HSEsol gives AgK3S2 [P4_2/mcm, no. 132] a volume of 30.5 Å³ per atom.
When BiClO2Pb (Cmcm) is measured, the volume is 19.49 Å³/atom (diffraction). r2SCAN+rVV10 gives perite BiClO2Pb a volume of 19.3 Å³ per atom.